First-principles data

Compound, Space group, System, Functional, Atomic volume [A^3/atom], experiment
HgZn5S5Se, P3m1, -0.8% uniaxial strain along [0001], LDA, 20.0, -
monoclinic ZrW2HfC4, "C2/m, #12", -, MACE-MPA-0 (machine-learned potential), 11.4, -
monoclinic Ba2SiSSe3, "P21/m, #11", -, SevenNet-l3i5+D3(BJ) (machine-learned potential), 28.8, -
Pb4Zn3Se7, R3m, -, PET-OMAD-S (machine-learned potential), 23.6, -
trigonal Zr3NbAl2C2, "P3m1, #156", -, PBEsol, 16.2, -
orthorhombic TaRuCoNi, "Pmmm, #47", -, SOGGA, 12.6, -
Sr2SnO4, Cmce, -, TM, 15.0, -
La2MoO6, I-42m, at 6 GPa, r2SCAN, 15.7, La2MoO6 (I-42m) at ambient pressure: volume 14.85 Å³/atom (diffraction)
monoclinic CuZr, "Cm, #8", uniaxial strain ε = -1.5% along [001], PBEsol, 16.9, -
orthorhombic LaYAl2O6, "Imm2, #44", -, PET-OMat-S (machine-learned potential), 10.8, -
orthorhombic Sc2InGaN4, "Ima2, #46", P = 5 GPa, PBEsol, 13.3, -
Mo2Al3, I4/mmm, at 3 GPa, r2SCAN, 15.0, -
rhombohedral ZrNb2MoGe4, "R-3m, #166", -, PBEsol, 16.7, -
orthorhombic LaYMnRh2, "Imm2, #44", -, PBEsol, 20.2, -
L12 VPt3, -, -, SevenNet-0 (machine-learned potential), 15.1, volume 14.49 Å³/atom (diffraction)
Be2Si2P3As, C2, -, r2SCAN, 17.2, -